tetragonal CdSe₄SnTl₂ in I4̄2m; r²SCAN+rVV10; lowest optical vibration at Γ: 25 cm⁻¹; top vibration frequency: 249 cm⁻¹
trigonal ClF₁₃Sr₇ in P3; r²SCAN, of the electrons alone, at long wavelengths; refractive index: 1.534; birefringence: 0.001
orthorhombic CuLi₃S₂ in Ibam; r²SCAN+D4; formation energy: -1.18 eV/atom
orthorhombic KO₂Sb in Pbcm; DFT-HSE06; calculated band gap: 3.67 eV
hexagonal HoKS₂ in P6₃/mmc; r²SCAN+rVV10; volume: 25.1 Å³/atom; vs expt.: HoKS2 (R-3m): volume = 25.39 Å³/atom (303 K, diffraction)
orthorhombic LaPb in Pmmm; DFT-r2SCAN; net magnetic moment: 0.00 μB/atom
CuMo3Te4 in P-1, compare: mixture; DFT-PBEsol; volume in PBEsol: 22.38 Å³ per atom; formation energy in PBEsol: -0.161 eV per atom
Ta4CoP in P4/mcc; DFT-r2SCAN; density: 14.58 g/cm³; energy above competing phases: 108 meV/atom; cohesive energy: 7.13 eV/atom; states at Fermi level: 0.49 per eV per atom
cubic Ba₂O₆PY in Fm3̄m; DFT-r2SCAN; electronic permittivity: 4.14
rhombohedral Au₄LaTl₂Y in R3̄m; DFT-r2SCAN; net magnetic moment: 0.00 μB/atom
Li3Al3SiCl16 in P-43n; DFT-r2SCAN; hydrostatic piezoelectric coefficient: 0.0 pC/N; largest piezoelectric shear coefficient: 8.1 pC/N; largest coupling of a shear thickness vibration: 1.0 %
trigonal GeO₂ in P3̄1m; r²SCAN+rVV10; volume: 16.1 Å³/atom; vs expt.: GeO2 (P42/mnm): volume = 9.20 Å³/atom (diffraction)
rhombohedral GaO₃Sb in R3m; DFT-r2SCAN; volume: 12.6 Å³/atom
rhombohedral CIn₇Nb₂ in R3̄m, wavelength: 1240, thickness: 10; DFT-r2SCAN; mean absorption of a small sphere in water from 400 to 700 nm: 7.0 μm² per μm³; mean absorption of a small sphere in water from 700 to 1350 nm: 1.8 μm² per μm³; mean ε2 of the transitions between bands from 800 to 2500 nm: 93.8
orthorhombic PtY₃ in Pnma; DFT-r2SCAN; largest atomic moment: 0.06 μB; magnetisation: 0.06 T; size of the spin polarisation at Fermi level: 15 %; lead of parallel spins over the best other order: 8 meV per magnetic atom
rhombohedral Li₆SbTl in R3̄m; DFT-PBEsol; phonon-limited resistivity at 300 K: 25.6 μΩ cm
Ge2Sb2Te5 in P3m1; DFT-HSE06; calculated band gap: 0.37 eV; vs expt.: Ge2Sb2Te5 (amorphous): optical gap = 0.7 eV (optical absorption)
NaSnBr3 in P31c; r²SCAN+rVV10 (remark: without LO-TO splitting); highest zone-center phonon frequency: 199 cm-1
Re2Ga3Ge3 in Cmmm; DFT-r2SCAN; density: 9.09 g/cm³; cohesive energy: 4.41 eV/atom; states at Fermi level: 0.326 per eV per atom
cubic ordered Mg₀.₂₅Cd₀.₇₅Se in P4̄3m, start: r²SCAN; G₀W₀@r²SCAN; least direct gap by G0W0 from r2SCAN: 2.31 eV; excess of the least direct gap over the band gap by G0W0 from r2SCAN: 0.00 eV
Cs2NaAs7 in P1; r²SCAN+rVV10; formation energy: -0.42 eV/atom
orthorhombic CaLiSb in Pnma; DFT-r2SCAN; static dielectric constant: 16.7
La2RuN3 in Immm; DFT-PBEsol; density: 7.80 g/cm³; states at Fermi level: 0.71 per eV per atom
zinc-blende AlAs; DD-RSH-CAM with spin-orbit coupling; calculated excess of the least direct gap over the band gap by DD-RSH-CAM: 0.86 eV